With GGA-PBE, we obtain for the (11-20) surface of L11 NiCu [R-3m] (6.3 Å film) a calculated band gap Eg of 0.0 eV.
Calculations on the rhombohedral ordered Hg0.2Zn0.8S (11-20) surface [R3m] (t_film = 7.7 Å) with GGA-PBEsol yield a surface energy σ of 0.4 J/m^2.
With GGA-PBE, we obtain for monoclinic ZrO2 [P21/c] an a of 5.176 Å, a cell length b of 5.228 Å, a lattice constant c of 5.364 Å, a theoretical density of 5.721 g/cm3, a mean nearest-neighbour (NN) spacing of 2.088 Å and a ∠(a, c) of the conventional cell of 99.68 degrees. Experimentally, it has a = 5.147, b = 5.204, c = 5.313 Å (X-ray powder diffraction, on the paper's own axes) and a density of 5.89 g/cm³ (baddeleyite).
Calculations on a (001)-oriented film of VSi2 (about 10 Å thick, with niobium in place of the outermost vanadium) with LDA yield a mean density of states in a window of roughly ±0.2 eV centred on EF of 0.643 states/eV per atom.
Calculations on the (110) surface of chalcopyrite ZnGeAs2 [I-42d] (6.1 Å film) with GGA-PBE yield a surface energy σ of 0.6 J/m^2.
With r²SCAN, we obtain for neutral antisite Co on the Al sublattice in cubic Co4Al3Fe [Im-3m] (supercell size: 32 atoms, reference: pure elements) a defect formation enthalpy ΔHf of 0.9 eV.
Calculations on Zr at the La position in rhombohedral LaAlO3 [R-3c] (1 out of 8) with r²SCAN yield a calculated largest eigenvalue gap in the neighborhood of the Fermi level of 3.229 eV and a calculated gap between the highest occupied and lowest unoccupied levels of 0.825 eV. When undoped LaAlO3 (perovskite, R-3c) is measured, the band gap is 5.6 eV.
Calculations on C at the N position in tetragonal ScN [I4/mmm] (biaxial ε∥ = -3% on (001), doping level 1/16) with GGA-PBE yield a calculated gap between the highest occupied and lowest unoccupied levels of 0.000 eV.